CuCo3 [Immm] by r2SCAN → net spin moment 1.43 Bohr magnetons per atom
ZnSnAs2 [R3m] by r2SCAN+rVV10 (remark: doubtful: it includes the strain energy of another functional's geometry) → formation energy per atom -0.21 eV atom⁻¹; vs lab value: ZnSnAs2 (I-42d): formation enthalpy = -58.6 kJ/mol
ZnMg4S2Se3 [Imm2] by PET-OMat-S (machine-learned potential) → formation energy per atom -1.19 eV atom⁻¹
PbSr4S5 [I4/m] by rev-vdW-DF2 → hole effective mass mh* harmonically averaged over directions 0.427 m0
Ga2AsSb [R-3m] by PET-OMAD-S (machine-learned potential) → compression modulus 65 GPa
Zn2BrCl3 [Fmm2] by rSCAN (remark: doubtful: it includes the strain energy of another functional's geometry) → mixing energy relative to ZnCl2 and ZnBr2 in the P42/nmc structure 2.648 meV/atom
rock-salt TiC [Fm-3m], +0.75% uniaxial strain along [001] by PET-MAD-S 1.6 (machine-learned potential) → strain-induced change in total energy 0.774 meV/atom, σ_uniaxial (tensile > 0) 3.222 GPa
In2AgLiTe4 [I-4] by r2SCAN → hole effective mass mh* harmonically averaged over directions 0.326 m0
In4PN2Sb [P-4m2] by PBEsol (remark: without LO-TO splitting) → highest-frequency Γ mode without LO–TO splitting 442 1/cm
6H-SiC, +2.4% biaxial strain in the (0001) plane, other dimensions held by GFN1-xTB (tight binding) → strain-induced change in total energy 20.15 meV/atom, average of the two in-plane principal stresses (tension taken as positive) 11.32 GPa
In3GaP3As [Pm], at 2 GPa by r2SCAN → min. optical phonon freq. at Γ (imag. as negative) 55.47 1/cm
AlGa2Ni2 [P-3m1] by HSE12 → min. optical phonon freq. at Γ (imag. as negative) 158.6 1/cm
Ti2Ba3Te6 [I4/mmm] by MACE-MPA-0 (machine-learned potential) → compression modulus 32 GPa
Ta5Mo [C2/m] by r2SCAN+rVV10 → mean atomic volume 17.4 Å³ per atom
cubic antiperovskite Ca3GeO [Pm-3m], +0.75% uniaxial strain along [001] by SCAN0 → calculated electronic band gap 1.33 eV; vs lab value: unstrained Ca3GeO (Imma): band gap = 0.8 eV (powder, diffuse reflectance)
GaNiTi4C2 [P-6m2] by HSE06 → calculated electronic band gap 0.00 eV